rhombohedral strontium scandium iron oxide SrSc2FeO6 (space group R-3) / CHGNet 0.3.0 (machine-learned potential) / bulk modulus: 96 GPa
orthorhombic ruthenium zirconium nitride RuZr2N (space group Immm) / MACE-MPA-0 (machine-learned potential) / bulk modulus: 146 GPa
hexagonal intermetallic PuZn2 (space group P6/mmm) / DFT-PBEsol / bulk modulus: 82 GPa
sphalerite ZnTe / DFT (LDA) / bulk modulus: 56 GPa [experiment: bulk modulus = 51 GPa]